Li3PSe4 (Pmn21); DFT-PBE; magnetization M: 0.00 μB/atom
Tl₂NiMnCl₆ (No. 123); r²SCAN+U+rVV10; average volume per atom: 23.5 Å3/atom
VMnNi₂Sb₂ (No. 115); DFT-PBE; formation energy: -0.15 eV/atom
TaWTe4 (C2/m); r²SCAN+rVV10; density: 9.27 g/cm^3; energy above the convex hull of competing phases: 8 meV per atom; cohesive energy of the solid: 4.72 eV/atom; N(EF): 0.36 per eV per atom
MnV₂O₇ (No. 2); r²SCAN+U; largest atomic magnetic moment: 2.52 μ_B; μ_0M_s: 0.00 T; E(lowest non-FM order) − E(FM): -3 meV per magnetic atom
Sr₂FeO₃ (No. 71); r²SCAN+U+rVV10; magnetization M: 0.00 μB/atom
Rb₂AuAs (No. 63); DFT-PBE; average volume per atom: 34.5 Å3/atom
Cs₄EuMgTe₄ (No. 23); DFT-PBE; theoretical Eg (direct): 0.45 eV
GeTe₂ (No. 122); HSEsol; formation energy: -0.03 eV/atom
FeHfCl₆ (No. 163); r²SCAN+U+rVV10; theoretical band gap: 3.03 eV
CsAgO (No. 63); derived from G₀W₀@HSE06; ΔEg (G₀W₀ − HSE06): 0.84 eV
K₃Cu₃As₂ (No. 166); DFT-r2SCAN; average volume per atom: 24.4 Å3/atom
Mg₃SbAs (No. 148); r²SCAN+rVV10; density: 3.61 g/cm^3; energy above the convex hull of competing phases: 64 meV per atom; cohesive energy of the solid: 2.83 eV/atom
KBO₂ (No. 122); DFT-HSE06; average volume per atom: 10.0 Å3/atom; vs measured: KBO2 (R-3c): volume = 14.37 Å³/atom (diffraction)
Lu₅Si₃B (No. 193); DFT-r2SCAN; average volume per atom: 20.2 Å3/atom
FeNi₄P (No. 63); DFT-r2SCAN; largest atomic magnetic moment: 2.88 μ_B; μ_0M_s: 0.67 T; magnitude of the spin polarisation of the Fermi-level density of states: 44 %; E(lowest non-FM order) − E(FM): 64 meV per magnetic atom
GaOCl (No. 59); r²SCAN+rVV10; density: 4.23 g/cm^3; energy above the convex hull of competing phases: 2 meV per atom; cohesive energy of the solid: 4.19 eV/atom
K₂Te (No. 225); r²SCAN0; magnetization M: 0.00 μB/atom
TlCrCl₃ (No. 15); a test of r²SCAN+U+rVV10's magnetic order (no splitting calculated); average altermagnetic splitting ⟨ΔE⟩ from HSE06: 0.000 eV
Ba₃Ho₄O₉ (No. 155); a learned potential, harmonic, on a structure that the potential relaxed and DFT didn't; minimum optical mode frequency at Γ from a machine-learning force field (MLFF, imaginary modes negative): 17 cm-1; ω_max(Γ) (MLIP, no LO-TO splitting): 677 cm-1; lowest vibrational wavenumber among modes that double the unit cell (machine-learned force field, negative when imaginary): -16 cm-1; most negative phonon frequency (MLIP, 0 if no imaginary modes): -16 cm-1; maximum phonon frequency (machine-learning potential): 677 cm-1
HfTaNbO₇ (No. 1); r²SCAN+rVV10; average volume per atom: 10.1 Å3/atom
KNaB₂S₄ (No. 2); r²SCAN+rVV10; average volume per atom: 20.0 Å3/atom
Tl₂MgF₄ (No. 139); DFT-r2SCAN; density: 7.40 g/cm^3; energy above the convex hull of competing phases: -6 meV per atom; cohesive energy of the solid: 4.08 eV/atom
Li₃Y₃Al₈ (No. 71); DFT-PBE; magnetization M: 0.00 μB/atom